First-principles data

Experiment gives BaIrIn2 (Cmcm) a volume of 25.71 Å³/atom (diffraction). We ran DFT-r2SCAN on BaIrIn₂ (space group R3m) and found that its mean atomic volume is 28.5 Å3/atom.

We ran DFT-PBEsol on Zr₃Ti₃SiAs₂ (space group P6̄2m) and found that its mean atomic volume is 17.2 Å3/atom.

When CsBiSTe (space group R3m) is calculated with DFT-PBEsol, the mean atomic volume is 34.3 Å3/atom.

We ran DFT-PBEsol on ordered Sr₀.₇₅Ca₀.₂₅Se (space group Pm3̄m) and found that its mean atomic volume is 28.8 Å3/atom.

In experiments on Zr2Si (I4/mcm), the volume is 19.39 Å³/atom (diffraction). When dizirconium silicide (Zr₂Si) (space group I4/mmm) is calculated with DFT-PBEsol, the mean atomic volume is 18.9 Å3/atom.

We ran EAM (force field) on NiAu₃ (space group P4/mmm) and found that its mean atomic volume is 15.5 Å3/atom.

We ran PET-OMAD-S (machine-learned potential) on PdZrSb₂ (space group P4/nmm) and found that its mean atomic volume is 20.5 Å3/atom.

We ran DFT-r2SCAN on Zr₄CoRu₃Si₄ (space group P1̄) and found that its mean atomic volume is 15.8 Å3/atom.

When Cu₂ZnZrSe₄ (space group I4̄2m) is calculated with DFT-PBEsol, the mean atomic volume is 22.6 Å3/atom.

When Ta₈W (space group I4/mmm) is calculated with r²SCAN+SOC, the mean atomic volume is 17.8 Å3/atom.

We ran DFT-r2SCAN on CuTiGe (space group Pnma) and found that its mean atomic volume is 14.4 Å3/atom.

When Cs₄Li₃AgTi₂Te₈ (space group C2) is calculated with PET-MAD-S 1.6 (machine-learned potential), the mean atomic volume is 36.5 Å3/atom.

We ran DFT-PBEsol on Ti₂Ru₄Ni₂Al₃Si (space group I4mm) and found that its mean atomic volume is 13.0 Å3/atom.

We ran PET-OMat-S (machine-learned potential) on TiPtAg (space group P2/m) and found that its mean atomic volume is 16.4 Å3/atom.

We ran DFT-PBEsol on VMoNi₁₄ (space group Imm2) and found that its mean atomic volume is 10.7 Å3/atom.

We ran EAM (force field) on MgPtPdAl (space group F-43m) and found that its mean atomic volume is 17.0 Å3/atom.

When WNi₂Co (space group Ama2) is calculated with DFT-PBEsol, the mean atomic volume is 11.4 Å3/atom.

When Ca₄Pt₃ (space group R3̄m) is calculated with DFT-PBEsol, the mean atomic volume is 23.1 Å3/atom.

When CdHgGeSiP₄ (space group I4̄) is calculated with MACE-MPA-0+D3(BJ) (machine-learned potential), the mean atomic volume is 21.7 Å3/atom.

When LaNi₄In₆ (space group I4̄2m) is calculated with PET-OMat-S (machine-learned potential), the mean atomic volume is 20.0 Å3/atom.

We ran r²SCAN+SOC on LaCu₂GaSn (space group P4/nmm) and found that its mean atomic volume is 19.8 Å3/atom.

When strontium orthosilicate (Sr₂SiO₄) (space group Fddd) is calculated with DFT-r2SCAN, the mean atomic volume is 15.1 Å3/atom.

When AuCuSnBi (space group P3m1) is calculated with DFT-PBEsol, the mean atomic volume is 21.8 Å3/atom.

When ordered CoAl₀.₅Ga₀.₅ (space group Fm3̄m) is calculated with SevenNet-0 (machine-learned potential), the mean atomic volume is 11.8 Å3/atom.